crystal  symmetry  case  functional  result  experimental value
tetragonal B1 Co2  I4/mcm, no. 140  -  HSE  near-Fermi-level density of states (DOS, window half-width ≈ 0.2 eV) 0.236 states/eV per atom; spin polarization near the Fermi level -15.93 %; largest local spin magnetic moment μ_spin 1.675 μ_B  ordered moment = 0.76 μB (tetragonal I4/mcm, for Co, magnetization)
tetragonal Cu3 Ga2 Sb1  P4/mmm, no. 123  -  AM05  near-Fermi-level density of states (DOS, window half-width ≈ 0.2 eV) 0.400 states/eV per atom  -
orthorhombic Ni2 Pd3 Pt1 Si3  Amm2, no. 38  -  WC  near-Fermi-level density of states (DOS, window half-width ≈ 0.2 eV) 0.242 states/eV per atom  -
cubic Co2 Mg1 Si1  Fm-3m, no. 225  -  GGA-PBEsol  near-Fermi-level density of states (DOS, window half-width ≈ 0.2 eV) 0.540 states/eV per atom; average Fermi velocity 2.750 10⁵ m/s; isotropic shear modulus μ (Hill approximation) 96.91 GPa; Hill Young's modulus EH 247.2 GPa; elastic stiffness c11 287.8 GPa; elastic stiffness c12 131.7 GPa  -
trigonal Ge1 Mn2 Rh3  P-3m1, no. 164  -  HSE  near-Fermi-level density of states (DOS, window half-width ≈ 0.2 eV) 0.177 states/eV per atom; spin polarization near the Fermi level 16.68 %; largest local spin magnetic moment μ_spin 4.177 μ_B  -
MnP-type PdSn  -  -0.8% uniaxial strain along [010]  SOGGA  near-Fermi-level density of states (DOS, window half-width ≈ 0.2 eV) 0.246 states/eV per atom  -
rocksalt GaAs  -  -  r²SCAN  near-Fermi-level density of states (DOS, window half-width ≈ 0.2 eV) 0.524 states/eV per atom; average Fermi velocity 9.239 10⁵ m/s  -
Sn3Cd2SeTe4  R3m  on the lattice of Sn3Zn2SeTe4  r²SCAN  near-Fermi-level density of states (DOS, window half-width ≈ 0.2 eV) 0.082 states/eV per atom  -